DFT results

crystal; space group; case; theory; remark; result; experimental value
Pd4Y3; R-3, no. 148; pressurized to 4 GPa; MEAM (force field); -; average volume per atom 19.6 Å^3/atom; -
CdPbSe2; R-3m, no. 166; -; r2SCAN meta-GGA; -; "lattice constant a 4.185 Å; c 41.19 Å; crystal density 7.614 g/cc; average nearest-neighbor distance 2.937 Å; minimum first-shell distance around Se 2.864 Å; longest Se–neighbour distance in the first coordination sphere 3.062 Å"; -
NiSi; Pmmn, no. 59; +2.4% strain applied along the [010] axis; MACE-MPA-0 (machine-learned potential); "doubtful: it relaxed to a cell whose proportions differ from the given one's by over 8%; without LO-TO splitting"; highest optical phonon frequency at Γ 346 1/cm; NiSi (Pnma): highest zone-centre phonon = 398 cm⁻¹ (film, Raman scattering at room temperature)
FeCo; Cm, no. 8; uniaxially strained by +2.4% along [100], zero transverse strain; DFT-LDA; -; "density of electronic states g(E) within roughly 0.2 eV on either side of the Fermi level 0.777 states/eV per atom; DOS spin polarization near E_F -63.48 %; maximum local spin moment 2.740 μ_B"; unstrained FeCo (CuZn type, Pm-3m): ordered moment = 3 μB (for Fe, ordered state)
Au2SbCl; R3m, no. 160; -; PBEsol+D4; -; average volume per atom 24.2 Å^3/atom; -
YAlO3; R-3c; -; r2SCAN meta-GGA; -; enthalpy of formation -3.62 eV/atom; YAlO3 (perovskite, Pnma): formation enthalpy = -1813.4 kJ/mol (298 K)
Al2Ni; P-3m1, no. 164; (0001) plane strained biaxially by +0.5%; r2SCAN meta-GGA; -; average volume per atom 13.5 Å^3/atom; -
LiNbO3-type TaLiO3; -; (0001) plane strained biaxially by +2.4%; PBEsol0; -; calculated E_g 5.95 eV; unstrained TaLiO3 (R3c): band gap = 4.7 eV
Pb2BiNbO6; Amm2; +2% uniaxial strain along [001]; GGA-PBE; -; "lattice constant a 8.044 Å; length of lattice vector b 6.375 Å; c 7.162 Å; crystal density 7.345 g/cc; average nearest-neighbor distance 2.066 Å; minimum first-shell distance around Nb 1.827 Å"; -
RuTiSr2O6; P4/mmm, no. 123; (100) plane strained biaxially by +2.4%; GGA-PBEsol; -; magnetization M 0.02 μ_B/atom; -
InCuAgIr; Pmmm, no. 47; (001) plane strained biaxially by -0.75%; vdW-DF-C09; -; "density of electronic states g(E) within roughly 0.2 eV on either side of the Fermi level 0.268 states/eV per atom; mean magnitude of the group velocity on the Fermi surface 6.927 10⁵ m/s; energy difference ΔE with respect to the unstrained lattice 1.293 meV/atom; average in-plane stress (tensile positive) -2.007 GPa"; -
VCrO4; Cmmm, no. 65; -; GGA-PBEsol; -; "lattice constant a 6.292 Å; length of lattice vector b 6.354 Å; c 2.847 Å; crystal density 4.871 g/cc; average nearest-neighbor distance 1.896 Å"; -
BaIn2; P4/nmm; -1.5% uniaxial strain along [110]; r2SCAN meta-GGA; -; average volume per atom 34.2 Å^3/atom; -
TiBa2O4; I4/mmm, no. 139; -; DFT-LDA; -; "crystal density 6.303 g/cc; average nearest-neighbor distance 2.171 Å; lattice constant a 3.945 Å; c 13.09 Å; ⟨d_NN⟩ (Ba site, 9-fold coordination) 2.755 Å"; TiBa2O4 (P21/c): density = 5.3 g/cm³ (pycnometric)
rock-salt CsBr; Fm-3m, no. 225; -; DFT-LDA; -; electron band mass 0.37 m₀; -
Sn2GeSiO8; P2/m, no. 10; ε_biax = -3% in the (001) plane, all other strains zero; r²SCAN+D3(BJ); -; calculated E_g 3.34 eV; -
BiMn2SrO6; I4mm, no. 107; -3.6% strain applied along the [100] axis; HSE06 hybrid DFT; -; magnetization M 0.70 μ_B/atom; -
Cd4IrSr; Pmma, no. 51; (001) plane strained biaxially by -1.5%; PET-MAD-S 1.6 (machine-learned potential); -; average volume per atom 23.4 Å^3/atom; -
O3-CoNaO2; R-3m, no. 166; uniaxially strained by +3% along [1-100], zero transverse strain; GGA-PBEsol; -; electron band mass 1.10 m₀; -
NaCu4Bi2; R-3m; -; MACE-MPA-0 (machine-learned potential); "doubtful: it relaxed to a cell whose proportions differ from the given one's by over 8%; without LO-TO splitting"; highest optical phonon frequency at Γ 180 1/cm; -
LiF; Fm-3m, no. 225; uniaxially strained by +1.6% along [001], zero transverse strain; HSE06@PBE; -; calculated E_g 11.29 eV; unstrained LiF (Fm-3m): band gap = 13.6 eV (direct)
ZrO2; Pca2_1, no. 29; (001) plane strained biaxially by -0.5%; PET-OMAD-S (machine-learned potential); -; lowest q = 0 optical phonon frequency ν_opt (minus sign if imaginary) 116.2 1/cm; -
Ti2YLaO6; P4/mmm, no. 123; -; MACE-MPA-0 (machine-learned potential); -; average volume per atom 12.1 Å^3/atom; -
Pb4HgSe5; I4/mmm; -; DFT-LDA; -; average volume per atom 27.0 Å^3/atom; -
MoW2S6; P3m1, no. 156; -; r2SCAN meta-GGA; -; electron band mass 0.65 m₀; -
cubic Sn3Y; -; uniaxially strained by -3.6% along [111], zero transverse strain; r2SCAN meta-GGA; -; lowest q = 0 optical phonon frequency ν_opt (minus sign if imaginary) 69.57 1/cm; -
CaSO4; F-43m, no. 216; -; HSE06 hybrid DFT; -; calculated E_g (direct) 6.545 eV; -
V2Se2Te; -; sheet; GGA-PBE; doubtful; work function Φ 4.96 eV; -
GaInAs2; P3m1, no. 156; -; PBEsol+D3(BJ); -; enthalpy of formation -0.17 eV/atom; -
Li4GeSiSe6; Cm; -; PET-OMat-S (machine-learned potential); -; enthalpy of formation -0.84 eV/atom; -
zinc-blende InP; -; -1% strain applied along the [110] axis; GGA-PBE; without LO-TO splitting; highest optical phonon frequency at Γ 293 1/cm; InP (F-43m): highest zone-centre phonon = 304 cm⁻¹ (at room temperature, by Raman scattering, on a single crystal)
SnGe5N8; Pm, no. 6; -; LAK; doubtful; hole effective mass (harmonic mean over directions) 5.152 m₀; -